First-principles data

PET-OMAD-S (machine-learned potential) run on Sn₃GeSi₂N₈ (C2, #5) finished: volume = 12.4 Å³/atom
PET-OMAD-S (machine-learned potential) run on Cd₃SeTe₂ (P3m1, #156) finished: volume = 32.1 Å³/atom
MACE-MPA-0 (machine-learned potential) run on MnSe (Cmcm, #63) (remark: doubtful) finished: volume = 20.1 Å³/atom [observed: MnSe (P63mc): volume 24.70 Å³/atom (diffraction)]
PET-OMAD-S (machine-learned potential) run on In₂Ga₂AlN₅ (I4̄m2, #119) finished: volume = 12.7 Å³/atom